Calculated properties

GGA-PBE gives SnSi3 [P3m1] a volume of 24.0 Å³/atom.
PBE+D4 predicts that MgZn2SSe2 [I-4m2] has a volume of 22.9 Å³/atom.
LDA gives Li2AgIn [F-43m] a volume of 16.2 Å³/atom. As measured, it has a volume of 17.74 Å³/atom (diffraction).
PET-OMat-S (machine-learned potential) gives B2NAs [P-4m2] (ε_[110] = -3%, uniaxial) a volume of 9.6 Å³/atom.
GGA-PBE predicts that LaAg [Pm-3m] has a volume of 28.1 Å³/atom. In the lab, it shows a volume of 26.58 Å³/atom (diffraction).
GGA-PBEsol gives face-centered cubic Pd (external pressure of 2 GPa) a volume of 14.4 Å³/atom. In experiments on Pd (Fm-3m) at ambient pressure, the volume is 14.71 Å³/atom (diffraction).
PET-OMat-S (machine-learned potential) predicts that Sc2AlN3 [P-3m1] (+1% isotropic strain within the (10-10) plane) has a volume of 10.7 Å³/atom.
LDA gives Ca2PI [R-3m] a volume of 27.5 Å³/atom. Experiment gives Ca2PI (R-3m) a volume of 29.75 Å³/atom (diffraction).
PET-MAD-S 1.6 (machine-learned potential) gives delafossite ScCuO2 [R-3m] (+1% isotropic strain within the (10-10) plane) a volume of 12.9 Å³/atom. Experimentally, unstrained ScCuO2 (R-3m) has a volume of 12.75 Å³/atom (diffraction).
GGA-PBEsol gives Cr3Si-type Nb3Sb a volume of 17.9 Å³/atom. As measured, it has a volume of 18.19 Å³/atom (diffraction).
LDA gives hexagonal Ag2O [P-3m1] a volume of 13.1 Å³/atom. Measurements on Ag2O (Pn-3m) find a volume of 17.50 Å³/atom (diffraction).
AM05+SOC predicts that zincblende CdTe [F-43m] (-1% isotropic strain within the (110) plane) has a volume of 34.4 Å³/atom. Experimentally, unstrained CdTe (F-43m) has a volume of 34.01 Å³/atom (diffraction).
GGA-PBEsol predicts that K [Im-3m] (external pressure of 6 GPa) has a volume of 40.2 Å³/atom. Experimentally, K (Im-3m) at ambient pressure has a volume of 71.77 Å³/atom (66 K, diffraction).
GGA-PBE predicts that Ag [Fm-3m] has a volume of 17.8 Å³/atom. As measured, Ag (Fm-3m) has a volume of 17.06 Å³/atom (diffraction).
GGA-PBE predicts that ordered Ta0.5Nb0.5C [P-3m1] has a volume of 11.9 Å³/atom.
GGA-PBE predicts that diamond-cubic Ge [Fd-3m] has a volume of 23.8 Å³/atom. Experiment gives it a volume of 22.63 Å³/atom (298 K, diffraction).